At the MACE-MPA-0 (machine-learned potential) level, ordered Ta0.5Nb0.5O2 (Cmmm) shows an arithmetic mean of the Voigt and Reuss shear moduli of 69.41 GPa, an E_VRH of 189.0 GPa, a Poisson's ratio νH in the Hill approximation of 0.361, a speed of sound (longitudinal, polycrystalline) of 6.442 km s⁻¹, a polycrystalline shear wave velocity of 3.001 km s⁻¹ and a Debye temperature (elastic) of 437.9 K.

At the PET-OMAD-S (machine-learned potential) level, Cu3Au-type Pt3Cd shows an arithmetic mean of the Voigt and Reuss shear moduli of 57.18 GPa, an E_VRH of 156.3 GPa, an elastic modulus C11 of 241.5 GPa, an elastic modulus C12 of 172.9 GPa, an elastic modulus C44 of 80.60 GPa and a Poisson's ratio νH in the Hill approximation of 0.367.

In experiments on GaAs (F-43m), the shear modulus is 47 GPa (polycrystal, 298 K), the Young's modulus is 117 GPa, the Poisson's ratio is 0.24 and the Knoop hardness is 7.5 GPa. At the r2SCAN meta-GGA level, wurtzite GaAs (P63mc) shows an arithmetic mean of the Voigt and Reuss shear moduli of 46.73 GPa, an E_VRH of 115.5 GPa, an E − EZB of 12.23 meV per atom, a Poisson's ratio νH in the Hill approximation of 0.235 and an empirically estimated Vickers hardness of 7.056 GPa.

According to SevenNet-0 (machine-learned potential), Li6Hf2Se7 (C2/c) has an arithmetic mean of the Voigt and Reuss shear moduli of 20.05 GPa, an E_VRH of 50.93 GPa, a Poisson's ratio νH in the Hill approximation of 0.270, a speed of sound (longitudinal, polycrystalline) of 3.608 km s⁻¹, a polycrystalline shear wave velocity of 2.026 km s⁻¹ and a Debye temperature (elastic) of 241.2 K.

When ZnSe (F-43m) is measured, the shear modulus is 29.1 GPa and the Young's modulus is 67.2 GPa (polycrystal, 298 K, chemical vapour deposited). At the PBE+D3(BJ) level, wurtzite ZnSe (P63mc) shows an arithmetic mean of the Voigt and Reuss shear moduli of 26.76 GPa, an E_VRH of 70.30 GPa, an elastic modulus C11 of 100.9 GPa, an elastic modulus C12 of 49.47 GPa and an elastic modulus C13 of 35.55 GPa.

According to SevenNet-l3i5 (machine-learned potential), CaZnO2 (R3m) has an arithmetic mean of the Voigt and Reuss shear moduli of 20.03 GPa, an E_VRH of 55.91 GPa, an elastic modulus C11 of 128.7 GPa, an elastic modulus C12 of 71.63 GPa, an elastic modulus C13 of 60.85 GPa and an elastic modulus C33 of 162.1 GPa.

According to PET-OMat-S (machine-learned potential), WSiC2 (R3m) has an arithmetic mean of the Voigt and Reuss shear moduli of 78.91 GPa, an E_VRH of 211.0 GPa, an elastic modulus C11 of 336.8 GPa, an elastic modulus C12 of 166.7 GPa, an elastic modulus C13 of 121.0 GPa and an elastic modulus C33 of 460.8 GPa.

According to DFT (PBE), GaAlNP (Pmm2) has an arithmetic mean of the Voigt and Reuss shear moduli of 64.46 GPa and an E_VRH of 162.2 GPa.

At the SevenNet-0 (machine-learned potential) level, PAsO4 (Cmcm) shows an arithmetic mean of the Voigt and Reuss shear moduli of 38.15 GPa and an E_VRH of 98.87 GPa.

According to MACE-MPA-0+D3(BJ) (machine-learned potential), SnGeSi2O8 (P2/m) has an arithmetic mean of the Voigt and Reuss shear moduli of 147.6 GPa and an E_VRH of 368.4 GPa.

At the PET-OMat-S (machine-learned potential) level, In2Fe2CSe (P4mm) shows an arithmetic mean of the Voigt and Reuss shear moduli of 25.06 GPa, an E_VRH of 64.71 GPa, an elastic modulus C11 of 157.4 GPa, an elastic modulus C12 of 45.31 GPa, an elastic modulus C13 of 29.29 GPa and an elastic modulus C33 of 42.51 GPa.

At the MACE-MPA-0 (machine-learned potential) level, Zr3Ta3Mo2Si4 (Amm2) shows an arithmetic mean of the Voigt and Reuss shear moduli of 95.02 GPa, an E_VRH of 243.2 GPa, a Poisson's ratio νH in the Hill approximation of 0.280, a speed of sound (longitudinal, polycrystalline) of 5.786 km s⁻¹, a polycrystalline shear wave velocity of 3.198 km s⁻¹ and a Debye temperature (elastic) of 415.1 K.

At the PET-MAD-S 1.6 (machine-learned potential) level, Pb2F2ClBr (P4mm) shows an arithmetic mean of the Voigt and Reuss shear moduli of 18.64 GPa, an E_VRH of 49.11 GPa, an elastic modulus C11 of 79.94 GPa, an elastic modulus C12 of 38.60 GPa, an elastic modulus C13 of 34.93 GPa and an elastic modulus C33 of 46.06 GPa.

According to PET-OMat-S (machine-learned potential), In3PSb2 (P3m1) has an arithmetic mean of the Voigt and Reuss shear moduli of 20.42 GPa, an E_VRH of 52.59 GPa, an elastic modulus C11 of 72.79 GPa, an elastic modulus C12 of 28.70 GPa, an elastic modulus C13 of 21.00 GPa and an elastic modulus C33 of 84.56 GPa.

According to DFT (PBEsol), hexagonal Na3Bi (P63/mmc) has an arithmetic mean of the Voigt and Reuss shear moduli of 10.69 GPa, an E_VRH of 26.80 GPa, an elastic modulus C11 of 36.79 GPa, an elastic modulus C12 of 14.62 GPa, an elastic modulus C13 of 4.23 GPa and an elastic modulus C33 of 43.46 GPa.

At the MACE-MPA-0+D3(BJ) (machine-learned potential) level, MgCdZnTe3 (P3m1) shows an arithmetic mean of the Voigt and Reuss shear moduli of 13.49 GPa, an E_VRH of 36.75 GPa, an elastic modulus C11 of 66.54 GPa, an elastic modulus C12 of 34.22 GPa, an elastic modulus C13 of 30.48 GPa and an elastic modulus C33 of 76.41 GPa.

At the Stillinger-Weber (force field) level, Cd6Se5Te (Cm) shows an arithmetic mean of the Voigt and Reuss shear moduli of 28.59 GPa, an E_VRH of 72.32 GPa, a Poisson's ratio νH in the Hill approximation of 0.265, a speed of sound (longitudinal, polycrystalline) of 3.932 km s⁻¹, a polycrystalline shear wave velocity of 2.224 km s⁻¹ and a Debye temperature (elastic) of 240.6 K.

According to DFT (PBEsol), GaAlAsBi (I212121) (constrained to the GaAlAsSb lattice) has an arithmetic mean of the Voigt and Reuss shear moduli of 31.16 GPa, an E_VRH of 80.89 GPa, a Poisson's ratio νH in the Hill approximation of 0.298, a speed of sound (longitudinal, polycrystalline) of 4.199 km s⁻¹ and a polycrystalline shear wave velocity of 2.252 km s⁻¹.

At the GFN1-xTB (tight binding) level, In3PAs2 (I-4m2) shows an arithmetic mean of the Voigt and Reuss shear moduli of 16.86 GPa, an E_VRH of 46.06 GPa, an elastic modulus C11 of 84.23 GPa, an elastic modulus C12 of 37.80 GPa, an elastic modulus C13 of 49.73 GPa and an elastic modulus C33 of 72.93 GPa.

At the PET-OMAD-S (machine-learned potential) level, In4PN3 (P-43m) shows an arithmetic mean of the Voigt and Reuss shear moduli of 38.64 GPa, an E_VRH of 103.5 GPa, an elastic modulus C11 of 141.2 GPa, an elastic modulus C12 of 90.21 GPa, an elastic modulus C44 of 51.06 GPa and a Poisson's ratio νH in the Hill approximation of 0.339.

According to PET-OMat-S+D3(BJ) (machine-learned potential), ordered W0.25Mo0.75S2 (Pmm2) has an arithmetic mean of the Voigt and Reuss shear moduli of 36.96 GPa, an E_VRH of 91.97 GPa and a Poisson's ratio νH in the Hill approximation of 0.244.

At the PET-OMat-S (machine-learned potential) level, TaVC (P3m1) shows an arithmetic mean of the Voigt and Reuss shear moduli of 93.35 GPa, an E_VRH of 245.5 GPa, an elastic modulus C11 of 406.1 GPa, an elastic modulus C12 of 127.2 GPa, an elastic modulus C13 of 131.1 GPa and an elastic modulus C33 of 397.0 GPa.

Experiment gives Co (Fm-3m) a Young's modulus of 199.7 GPa (β (fcc), 298 K), a C11 of 225 GPa (298 K), a C12 of 160 GPa (298 K), a C44 of 92 GPa (298 K) and a Poisson's ratio of 0.337 (β (fcc), 298 K). Experiment gives Co (P63/mmc) a shear modulus of 80 GPa (298 K). According to EAM (force field), Co (Fm-3m) has an arithmetic mean of the Voigt and Reuss shear moduli of 59.93 GPa, an E_VRH of 161.5 GPa, an elastic modulus C11 of 213.5 GPa, an elastic modulus C12 of 157.5 GPa, an elastic modulus C44 of 99.10 GPa and a Poisson's ratio νH in the Hill approximation of 0.347.

According to DFT (PBEsol), PbSnS2 (R-3m) has an arithmetic mean of the Voigt and Reuss shear moduli of 33.62 GPa, an E_VRH of 85.01 GPa, an elastic modulus C11 of 102.5 GPa, an elastic modulus C12 of 30.43 GPa, an elastic modulus C13 of 47.02 GPa and an elastic modulus C33 of 87.35 GPa.

At the PBE+D3 level, MgZnPF (P-6m2) shows an arithmetic mean of the Voigt and Reuss shear moduli of 32.57 GPa, an E_VRH of 85.64 GPa, an elastic modulus C11 of 130.7 GPa, an elastic modulus C12 of 78.64 GPa and an elastic modulus C13 of 27.48 GPa.

According to WC, CuPt-ordered In0.5Ga0.5Sb (remark: doubtful) has an arithmetic mean of the Voigt and Reuss shear moduli of 23.35 GPa, an E_VRH of 59.92 GPa, a Poisson's ratio νH in the Hill approximation of 0.283, an empirically estimated Vickers hardness of 3.526 GPa, a speed of sound (longitudinal, polycrystalline) of 3.739 km s⁻¹ and a polycrystalline shear wave velocity of 2.056 km s⁻¹.

According to PET-OMat-S (machine-learned potential), RhNiCuAl3 (Amm2) has an arithmetic mean of the Voigt and Reuss shear moduli of 63.45 GPa, an E_VRH of 167.1 GPa, a Poisson's ratio νH in the Hill approximation of 0.317, a speed of sound (longitudinal, polycrystalline) of 6.019 km s⁻¹, a polycrystalline shear wave velocity of 3.117 km s⁻¹ and a Debye temperature (elastic) of 442.1 K.

At the PET-MAD-S 1.6 (machine-learned potential) level, Li4PbSe2I2 (P4/mmm) shows an arithmetic mean of the Voigt and Reuss shear moduli of 12.12 GPa, an E_VRH of 31.21 GPa, an elastic modulus C11 of 41.73 GPa, an elastic modulus C12 of 22.29 GPa, an elastic modulus C13 of 15.71 GPa and an elastic modulus C33 of 33.39 GPa.

Experiment gives SnSe (Pnma) a Young's modulus of 26.4 GPa (ultrasonic pulse echo). Experiment gives SnSe (α, Pnma) a shear modulus of 16 GPa and a Poisson's ratio of 0.22. According to DFT (PBEsol), rock salt SnSe has an arithmetic mean of the Voigt and Reuss shear moduli of 32.75 GPa, an E_VRH of 82.36 GPa, an elastic modulus C11 of 149.4 GPa, an elastic modulus C12 of 10.26 GPa, an elastic modulus C44 of 18.71 GPa and a Poisson's ratio νH in the Hill approximation of 0.258.

Experiment gives unstrained PbTiO3 (P4mm) a Young's modulus of 81 GPa (298 K). Experiment gives unstrained PbTiO3 (cubic paraelectric, Pm-3m) a C11 of 234 GPa (783 K) and a C44 of 62 GPa (783 K). According to r2SCAN meta-GGA, PbTiO3 (Pm-3m) (on the lattice of PbZrO3) has an arithmetic mean of the Voigt and Reuss shear moduli of 58.42 GPa, an E_VRH of 142.2 GPa, an elastic modulus C11 of 131.1 GPa, an elastic modulus C12 of 59.89 GPa and an elastic modulus C44 of 81.37 GPa.

At the EAM (force field) level, FeCoPt2 (Fm-3m) (remark: not the ground state) shows an arithmetic mean of the Voigt and Reuss shear moduli of 55.56 GPa, an E_VRH of 154.7 GPa, an elastic modulus C11 of 270.3 GPa, an elastic modulus C12 of 225.0 GPa, an elastic modulus C44 of 99.73 GPa and a Poisson's ratio νH in the Hill approximation of 0.393.

According to PET-OMat-S (machine-learned potential), ordered Mg0.2Hg0.8S (I-4m2) has an arithmetic mean of the Voigt and Reuss shear moduli of 17.08 GPa, an E_VRH of 46.00 GPa, an elastic modulus C11 of 79.78 GPa, an elastic modulus C12 of 28.03 GPa, an elastic modulus C13 of 43.88 GPa and an elastic modulus C33 of 59.73 GPa.